| Formula | Space group | Case | Functional | Remark | Result | lab value |
|---|---|---|---|---|---|---|
| Nb2Cu3O8 | P-1 | Ga(Nb), 1/4 substitution | r²SCAN+D3(BJ)-ATM | not the ground state; doubtful | calculated widest band gap in the vicinity of the Fermi level 1.345 eV | Nb2Cu3O8 (P-1): band gap 2.5 eV (film, 145 nm, 295 K, UV-vis absorption edge) |
| ordered W0.25Mo0.75S0.5Te1.5 | Pmm2 | neutral S(Te) (site 1 of 3), periodic cell with 24 atoms | PBE0 | - | calculated widest band gap in the vicinity of the Fermi level 1.643 eV; calculated occupied-unoccupied gap 1.643 eV | - |
| La2Se3 | R-3c | P(Se), x_P = 8.33% | DFT-HSE06 | - | calculated widest band gap in the vicinity of the Fermi level 1.375 eV; calculated occupied-unoccupied gap 1.375 eV; total spin moment per cell 1 Bohr magnetons; largest single-site spin moment (m_max) 0.325 Bohr magnetons | undoped La2Se3 (I-43d): band gap 2.3 eV |
| AgNa2SbCl6 | R3 | - | optB88-vdW | - | calculated widest band gap in the vicinity of the Fermi level 2.366 eV; calculated occupied-unoccupied gap 2.366 eV | - |
| MoLa2O6 | I41/acd | Co(Mo), 1/4 substitution | DFT-PBEsol | - | calculated widest band gap in the vicinity of the Fermi level 0.945 eV; calculated occupied-unoccupied gap 0.241 eV | MoLa2O6 (I41/acd): optical gap 3.65 eV (at an unstated temperature, by reflection spectroscopy, on a powder) |
| ramsdellite-type TiO2 | - | Ni(Ti), 1/8 substitution | DFT-HSE06 | - | calculated widest band gap in the vicinity of the Fermi level 2.597 eV; calculated occupied-unoccupied gap 2.597 eV | TiO2 (TiO2(B)): band gap 3.0 eV (n-type) |
| ordered In0.5Ga0.5S0.25Se0.75 | P3m1 | - | PBEsol+D3(BJ) | - | calculated widest band gap in the vicinity of the Fermi level 0.233 eV; calculated occupied-unoccupied gap 0.233 eV | - |
| ordered Ge0.5Si0.5O2 | P2221 | neutral V(O) (next to 2 Si), periodic cell with 24 atoms | DD-r²SCANH | - | calculated widest band gap in the vicinity of the Fermi level 8.062 eV; calculated occupied-unoccupied gap 8.062 eV | - |
| Cu2ZnGeTe4 | I-4 | Ag substituting for Cu (site 2 of 2), 1 in 10 | HISS | doubtful | calculated widest band gap in the vicinity of the Fermi level 1.217 eV; calculated occupied-unoccupied gap 1.217 eV | - |
| B8 MgTe | - | As(Mg), 1/24 substitution | DFT-HSE06 | - | calculated widest band gap in the vicinity of the Fermi level 1.742 eV; calculated occupied-unoccupied gap 0.000 eV | undoped MgTe (phase not stated): band gap 3.6 eV |
| Sc2Se3 | C2/c | - | DFT-PBEsol | - | calculated widest band gap in the vicinity of the Fermi level 0.359 eV; calculated occupied-unoccupied gap 0.359 eV | Sc2Se3 (Fddd): band gap 2.13 eV |
| BeAg2SiTe4 | I-4 | - | DFT-HSE06 | - | calculated widest band gap in the vicinity of the Fermi level 1.793 eV; calculated occupied-unoccupied gap 1.793 eV | - |